Within r²SCAN, O<sub>3</sub>PbSi (Pnma) is found to have a cell volume per atom of 15.2 Å³/atom. In the lab, O3PbSi (P2/c) shows a volume of 14.79 Å³/atom (diffraction).
The (0 0 1) facet of Ti-Nb-Cu-Zn compound Ti<sub>2</sub>Nb<sub>2</sub>CuZn (Pmma) was studied in PET-MAD, on structures that it relaxed and DFT didn't (remark: on (001), nearest to Cu), where its H<sub>2</sub> dissociation barrier starting from the gas-phase molecule, with energies and relaxed structures from a machine-learned interatomic potential equals 0.16 eV, its H<sub>2</sub> dissociation TS energy from a machine-learning potential on structures it optimized equals 0.16 eV and its dissociative adsorption energy of H<sub>2</sub> with fragments on neighboring sites, relaxed and evaluated with a machine-learned potential equals -1.30 eV.